hybrid DFT (HSE06) run on TlCu3S2 in C2/m, no. 12, (110) facet, 10.9 Å thin film (remark: doubtful: it includes the strain energy of another functional's geometry) finished: surface formation energy = 0.26 J/m²
hybrid DFT (HSE06) run on PdAuIn2, (110) surface slab, around 12 angstroms thick, outermost indium swapped out for silver finished: electron work function = 4.68 eV
DFT (r2SCAN) run on CaRhZn in Pnma, (010) surface, 6.6 Å film finished: electron work function = 3.33 eV
rev-vdW-DF2 run on sulphur in C2/c, no. 15 finished: lattice constant a = 5.356 angstrom, b-axis lattice constant = 7.603 angstrom, c-axis length = 5.149 angstrom, theoretical density = 2.206 g/cc, mean distance to the closest neighbouring atom = 1.987 angstrom, average distance d_avg from S to the 2 nearest atoms = 2.106 angstrom; vs lab value: a = 12.533, b = 10.275 Å (single crystal, 163 K, single-crystal X-ray diffraction, on the paper's own axes), density 2.103 g/cm³ (S10, 163 K)
DFT (PBEsol) run on HfZrS4, neutral S vacancy (next to 1 Hf and 2 Zr) in a sheet, 24-atom cell finished: electron work function = 5.02 eV
DFT (PBEsol) run on Sc2Ni4GaGe3 in P-4m2, Sn substituting for Ga, 1 in 4 finished: density of states within about 0.4 eV of the Fermi energy = 0.613 states/eV per atom
PET-MAD-S 1.6+D3(BJ) (machine-learned potential) run on SbAt3 in R-3, no. 148 (remark: without LO-TO splitting) finished: highest phonon wavenumber at q = 0 (without LO–TO splitting) = 144 1/cm
MS1 run on ZrNiSi in Imm2, (100) surface, 5.9 Å film finished: density of states within about 0.2 eV of the Fermi energy = 0.724 states/eV per atom
DFT (PBEsol) run on CuPtSb in F-43m finished: single-crystal elastic constant C44 = 11.05 GPa, Poisson's ratio (Hill) = 0.480
PET-OMAD-S+D3(BJ) (machine-learned potential) run on HfPtS3Se in Pm (remark: doubtful: it relaxed to a cell whose proportions differ from the given one's by over 8%) finished: E_f = -0.99 eV per atom
DFT-LDA run on In5Al2Sb7 in Cm, Ga substituting for Al (site 1 of 2), 1 in 6 (remark: doubtful: it includes the strain energy of another functional's geometry) finished: substitution energy = 0.13 eV
rVV10 run on ZrRuI6 in P31m, no. 157, neutral Zr antisite on the I site (Zr_I) (site 2 of 2), calculated in a cell of 24 atoms finished: net μ_spin per cell = 1 μB, largest local magnetic moment (spin contribution) = 0.654 μB
DFT (r2SCAN) run on zinc-blende BeSe in F-43m, I substituting for Se, 6.25% I finished: lattice constant a = 5.198 angstrom, average distance from the impurity site to the 4 nearest atoms = 2.578 angstrom, change in average atomic volume = 2.080 %
WC run on Ag4HgGe2S7 in Cc, Au substituting for Ag (site 2 of 4), 1 in 8 finished: substitution energy = 0.40 eV
DFT (r2SCAN) run on Mg2Pt4Pd2B in I4/mmm, no. 139, (101) facet, 9.3 Å thin film (remark: doubtful) finished: density of states within about 0.2 eV of the Fermi energy = 0.513 states/eV per atom
hybrid DFT (HSE06) run on SrPd2InSi in P4/nmm, no. 129, (100) facet, 8.7 Å thin film finished: density of states within about 0.2 eV of the Fermi energy = 0.546 states/eV per atom